Q: What does HSE06@PBE give for the (10-10) surface of wurtzite AlSb (P63mc) (15.1 Å film)?
A: The calculated band-gap energy is 1.50 eV.
Measurements on bulk AlSb (F-43m) find a band gap of 1.62 eV (300 K).

Task: estimate the HSE06@PBE result for wurtzite AlN (10-10) (8.0 Å thick film).
Answer: calculated Eg^dir 3.938 eV
When bulk AlN (adamantine, P63mc) is measured, the band gap is 6.2 eV (300 K).

Task: estimate the LDA (VWN) result for a sheet of BaSnPCl (R3m) (2 layers) (remark: doubtful: so small a gap may close between the k-points).
Answer: calculated band-gap energy 0.05 eV

Task: estimate the DFT (LDA) result for an isolated sheet of Zr2S2SeTe (Pm) (2 layers thick) (remark: doubtful).
Answer: DOS near EF (about ±0.2 eV) 0.142 states/eV per atom

Task: estimate the DFT-PBE result for Ga substituting for Hg (site 2 of 2) in CuHg3S4 (Pmm2) (16.7% Ga) (remark: doubtful: the average over energy may be far from the value at the Fermi level itself, and can even change the other way).
Answer: DOS near EF (about ±0.4 eV) 0.246 states/eV per atom

Q: What does DFT (r2SCAN) give for Hf4CN3 (11-20) (R-3m) (4.8 Å thick film)?
A: The DOS near EF (about ±0.2 eV) is 0.491 states/eV per atom.

Q: What does r2SCAN+rVV10 give for hexagonal Laves phase HfCr2 (10-10) (8.6 Å thick film)?
A: The calculated band-gap energy is 0.00 eV.

Q: What does PBE0@PBE give for SrMg2N2 (11-20) (P-3m1) (3.6 Å thick film)?
A: The ionization potential is 4.25 eV.

Task: estimate the DFT (r2SCAN) result for MoB4 (Immm).
Answer: bulk modulus K 287 GPa

Task: estimate the DFT-PBEsol result for TaNbP2 (Cm).
Answer: bulk modulus K 211 GPa

Task: estimate the MACE-MPA-0 (machine-learned potential) result for Ga5P4As (Imm2).
Answer: G_VRH 42.22 GPa, aggregate Young's modulus Y (VRH) 107.6 GPa, isotropic Poisson ratio (VRH) 0.274, HV (empirical estimate) 6.375 GPa, speed of sound (longitudinal, polycrystalline) 5.649 km/s and shear sound speed (polycrystalline) 3.152 km/s

Task: estimate the PET-OMAD-S (machine-learned potential) result for Sn3SiGe2 (Imm2).
Answer: heat of formation 0.09 eV/atom

Q: What does PBE+D3(BJ) give for MgSn3O4 (I4mm)?
A: The electron effective mass m* is 0.31 m0.

Task: estimate the DFT-PBEsol result for the (110) surface of B2 RuAl (Pm-3m) (8.5 Å film).
Answer: DOS near EF (about ±0.2 eV) 0.885 states/eV per atom

Task: estimate the hybrid DFT (HSE06) result for B2NP (11-20) (P3m1) (10.1 Å thick film).
Answer: ionization potential 4.93 eV

Q: What does DFT-PBEsol give for Ta5NbC2N4 (Imm2)?
A: The DOS near EF (about ±0.4 eV) is 0.234 states/eV per atom.

Task: estimate the DFT-PBEsol result for a zinc-on-aluminum substitution (site 2 of 2) in In4Al2N5P (Cm) (1/4 substitution) (remark: doubtful).
Answer: DOS near EF (about ±0.4 eV) 0.045 states/eV per atom

Q: What does vdW-DF give for an isolated sheet of 1T-CrTe2 (P-3m1) (1 ML)?
A: The total magnetic moment per atom is 0.81 μB per atom.

Q: What does DFT-PBE give for NaYO2 (R-3m)?
A: The unit-cell parameter a is 3.420 Å, the lattice parameter c is 16.73 Å, the mass density is 4.230 g/cm^3, the mean nearest-neighbour distance is 2.360 Å and the shortest interatomic distance is 2.297 Å.
Measurements on NaYO2 (R-3m) find a = 3.405, c = 16.601 Å (powder XRD).

Task: estimate the DFT (LDA) result for Ga4AlP5 (11-20) (R3m) (5.7 Å thick film).
Answer: calculated Eg^dir 0.446 eV

Q: What does DFT (r2SCAN) give for In2PAs (001) (P2_13) (7.4 Å thick film) (remark: doubtful: the cells may differ in a second way, such as a distortion that only some of them made, so their differences needn't come from the stated change)?
A: The mean nearest-neighbour distance is 2.549 Å, the extent of the slab's atomic coordinates along the surface normal is 6.725 Å and the shortest interatomic distance is 2.502 Å.

Q: What does SevenNet-l3i5 (machine-learned potential) give for tetragonal HfO2 (100) (7.2 Å thick film)?
A: The surface energy is 0.94 J/m².

Task: estimate the DFT-PBEsol result for a neutral Mo vacancy (next to 5 Ge and 5 Si) in W2Mo2Ge3Si5 (Pm) (24-atom cell, from the pure elements).
Answer: E_form 3.01 eV

Q: What does DFT-PBE give for a (100) thin film of NiGe (thickness of about 8 Å, with substitution of the outermost Ge by Al)?
A: The work function is 4.24 eV.